We ran rVV10 on SnSc4Te7 (P-3m1) and found that its V/N is 31.2 Å^3/atom.
When SnBiTlHgBr4 (Cm, No. 8) is calculated with WC (remark: doubtful: it includes the strain energy of another functional's geometry), the ΔHf is -0.58 eV/atom.
When ZnCu3Y2 (Cm, No. 8) is calculated with optPBE-vdW, the electronic DOS in a window of about ±0.2 eV centered on the Fermi energy is 0.681 states/eV per atom.
When ThHfBr8 (I-4m2, No. 119) (in the HfThCl8 lattice) is calculated with hybrid DFT (HSE06), the mean nearest-neighbor separation is 2.654 Å and the mean first-shell distance at the Br site is 2.875 Å.
When vanadium disulfide (R-3m, No. 166) (ε_biax = +1.6% in the (0001) plane) is calculated with HSE06+D3(BJ), the lowest optical-branch frequency at the BZ center (negative for an imaginary mode) is 232.8 cm^-1.
When Ti2Ni (I4/mcm) is calculated with HSE12s (remark: without LO-TO splitting), the top zone-centre optical mode is 288 cm^-1.
We ran DFT (r2SCAN) on Ge2BiSbSe5 (Cm, No. 8) (remark: doubtful: the gap is so narrow that the bands may be inverted) and found that its electron effective mass is 0.14 m_0.
We ran DFT (r2SCAN) on rock-salt ZnO (Fm-3m) (+5.4% shear strain between [110] and [001]) and found that its mean nearest-neighbor separation is 2.140 Å, its shortest Zn–neighbor distance in the first coordination shell is 2.140 Å and its maximum first-shell Zn–neighbour separation r_max is 2.140 Å.
We ran MACE-MPA-0 (machine-learned potential) on AlGa2P3 (P3m1, No. 156) (remark: without LO-TO splitting) and found that its top zone-centre optical mode is 426 cm^-1.
We ran hybrid DFT (HSE06) on ScGa3InN5 (Imm2) and found that its average distance d_avg from Ga to the 6 nearest atoms is 2.166 Å.
When HgCdK2Sb2 (P-6m2, No. 187) is calculated with SCAN, the V/N is 34.0 Å^3/atom.
When BiCo2Zr2Sb (P-4m2, No. 115) (1/1 SL) is calculated with RS-DDH, the theoretical band gap is 1.31 eV.
When Li4Rb2KCsTe4 (I4mm, No. 107) is calculated with DFT (r2SCAN) (remark: without LO-TO splitting), the top zone-centre optical mode is 318 cm^-1.
We ran DFT (PBEsol) on Fr2RbBiH3F3 (Fmm2) and found that its V/N is 23.3 Å^3/atom.
When Fe2Ca2OS2F2 (I4/mmm, No. 139) is calculated with DFT (r2SCAN), the largest single-site spin moment (m_max) is 3.402 μ_B.
When Ti2LaSi2N (I4/mmm, No. 139) (in the LaRu2Si2N lattice) is calculated with DFT (r2SCAN), the polarization-averaged intraband plasma energy is 3.448 eV, the ωp (basal plane) is 3.177 eV, the Drude ħω_p (c-axis component) is 3.935 eV, the directionally averaged resistivity–mean free path product is 11.10 10⁻¹⁶ Ω m², the resistivity–mean free path product in the basal plane is 13.18 10⁻¹⁶ Ω m² and the ρλ product along [001] is 8.436 10⁻¹⁶ Ω m².
We ran MACE-MPA-0 (machine-learned potential) on NbTa2TiC2 (Pm, No. 6) and found that its V/N is 13.7 Å^3/atom.
When Ti2GeN (R-3m, No. 166) is calculated with hybrid DFT (HSE06), the V/N is 12.8 Å^3/atom.
We ran vdW-DF3-opt2 on Ga2Se2Te (Immm) and found that its V/N is 24.2 Å^3/atom. In experiments on Ga2Se2Te (I41md), the volume is 28.26 Å³/atom (diffraction).
When Cu2AgPt (P2/m, No. 10) is calculated with PET-OMat-S (machine-learned potential), the bulk modulus B0 is 150 GPa.
We ran r2SCAN+D3(BJ) on skippenite (Bi2Se2Te) (R-3m) and found that its lowest optical-branch frequency at the BZ center (negative for an imaginary mode) is 42.26 cm^-1, its Tr(κL)/3 at 300 K is 1.671 W/mK, its basal-plane (⊥ c) lattice thermal conductivity at T = 300 K is 2.106 W/mK, its κL along the c axis at 300 K is 0.801 W/mK and its lattice thermal conductivity (κxx + κyy + κzz)/3 at 300 K with one isotope per element is 1.678 W/mK. In the lab, it shows a thermal conductivity of 1.45 W/(m K) (total, n-type).
When AlAg2Cu2 (I4/mmm, No. 139) is calculated with DFT (PBEsol), the V/N is 14.1 Å^3/atom.
When ZnBeS2 (P3m1, No. 156) is calculated with MACE-MPA-0 (machine-learned potential), the lowest optical-branch frequency at the BZ center (negative for an imaginary mode) is 116.9 cm^-1.
When Lu4Sr3O9 (R3, No. 146) is calculated with BLYP (remark: doubtful: it includes the strain energy of another functional's geometry), the ΔHf is -3.46 eV/atom.